DFT results

[r²SCAN+rVV10] thallium indium zirconium chloride (TlInZrCl6) (No. 163): Vzz at the Zr nucleus = 0.87 ×10²¹ V/m², ηQ(Zr) = 0.00, absolute value of eQV_zz/h at the zirconium nucleus = 3.69 MHz, frequency of the uppermost Zr NQR line = 1.11 MHz, Vzz at the Cl nucleus = 5.14 ×10²¹ V/m², ηQ(Cl) = 0.89
[HSE06] Ba3La2MoO9 (P-3m1): calculated bandgap = 3.41 eV
[r²SCAN+U] FO7U3 (No. 38): formation energy per atom = -3.53 eV atom⁻¹
[r²SCAN] YMgCuIn intermetallic (No. 216): wavelength at the reflectance minimum = 580 nm, reflectance at the local minimum of the reflection spectrum = 42 %
[r²SCAN] Y3RhGa5 intermetallic (No. 189): 4d-projected local density of states at the Fermi level per eV per yttrium atom = 0.36, 4d-projected local density of states at the Fermi level per eV per rhodium atom = 0.27, 4s-projected local density of states at the Fermi level per eV per gallium atom = 0.020, 4p-projected local density of states at the Fermi level per eV per gallium atom = 0.20
[r²SCAN] TiPd6Ag (P4/mmm): Vzz at the Ti nucleus = -1.36 ×10²¹ V/m², ηQ(Ti) = 0.00, absolute value of eQV_zz/h at the titanium nucleus = 8.15 MHz, frequency of the uppermost Ti NQR line = 1.75 MHz, Vzz at the Ag nucleus = 1.77 ×10²¹ V/m², ηQ(Ag) = 0.00
[r²SCAN] YHfAu4 intermetallic (No. 123): mean interband ε″ (800–2500 nm) = 17
[r²SCAN+rVV10] Fr2Mg2Po3 (C2/m): mean net atomic charge of Fr from Bader analysis = 0.75 e, mean net atomic charge of Mg from Bader analysis = 1.57 e, mean net atomic charge of Po from Bader analysis = -1.55 e
[r²SCAN+rVV10] potassium gadolinium mercury telluride (KGdHgTe3) (No. 63): electron band mass = 0.29 m₀
[r²SCAN+U] BiCu2HgLaO10Sr3 (No. 1): Cu–O nearest-neighbor distance = 1.87 angstrom, Hg–O nearest-neighbor distance = 2.00 angstrom, Bi–O nearest-neighbor distance = 2.06 angstrom, La–O nearest-neighbor distance = 2.48 angstrom, Sr–O nearest-neighbor distance = 2.57 angstrom
[r²SCAN] V3Al2 intermetallic (No. 15): average volume per atom = 13.9 Å³/atom
[HSE06] barium neptunium sulfide (BaNpS3) (No. 62): calculated bandgap = 2.11 eV
[r²SCAN+rVV10] C6H6CuN2O4 (No. 15): formation energy per atom = -0.40 eV atom⁻¹
[r²SCAN] magnesium zinc chromium nitride (Mg2ZnCrN4) (No. 121): shear modulus of elasticity = 67.0 GPa, modulus of elasticity = 174 GPa, Poisson ratio (ν) = 0.30, density ρ = 3.93 g cm⁻³, bulk modulus of elasticity = 146 GPa, universal elastic anisotropy index = 0.39
[r²SCAN+U shifted to the HSE06 gap] zinc vanadium tungsten oxide (Zn2VWO6) (No. 14): refractive index at 589 nm at 8° to the c axis = 2.36, n (E ∥ b, λ = 589 nm) = 2.49, index of refraction at 589 nm approximately perpendicular to the bc-plane = 2.62
[r²SCAN+rVV10] Ba3Zn2Bi2Sb2 (C2/m): number of electrons in occupied 5p states per Ba atom = 6.0, Ba 5p-band center vs. EF (occupied states) = -13.80 eV, number of electrons in occupied 3d states per Zn atom = 10, Zn 3d-band center vs. EF (occupied states) = -7.28 eV, number of electrons in occupied 6s states per Bi atom = 1.9, Bi 6s-band center vs. EF (occupied states) = -10.54 eV
[r²SCAN] TiNb6Mo5 intermetallic (No. 65): free-carrier plasma frequency = 5.37 eV, square root of the mean-square Fermi velocity = 4.45 ×10⁵ m/s, ρλ = 8.52 ×10⁻¹⁶ Ω m², minimum plasma frequency = 4.46 eV, largest principal plasma frequency = 6.54 eV, resistivity scaling figure of merit ρλ for the best axis = 6.15 ×10⁻¹⁶ Ω m²
[r²SCAN] Mg2Hf3Pt3 intermetallic (No. 193): reflectivity at 450 nm = 50 %, reflectivity at 550 nm = 57 %, reflectivity at 633 nm = 60 %, reflectivity at 650 nm = 60 %
[r²SCAN] SrHf2Pt2 (I4/mmm): wavelength at the reflectance minimum = 580 nm, reflectance at the local minimum of the reflection spectrum = 37 %
[r²SCAN] Ca3Ag4Ga2 intermetallic (No. 12): ε2 at 3 eV excluding the intraband (Drude) term = 3.7, ε2 at 5 eV excluding the intraband (Drude) term = 4.4
[r²SCAN] CsCl-type ReTi: average volume per atom = 14.9 Å³/atom; vs lab value: volume = 15.16 Å³/atom (diffraction)
[r²SCAN] titanium molybdenum silicide (Ti2Mo3Si4) (No. 14): mean net atomic charge of Ti from Bader analysis = 1.36 e, mean net atomic charge of Mo from Bader analysis = 0.12 e, mean net atomic charge of Si from Bader analysis = -0.77 e
[HSE06] Cs2S2SeSi (No. 12): calculated bandgap = 3.76 eV
[HSE06] Pu6VO12 (R-3): calculated bandgap = 0.36 eV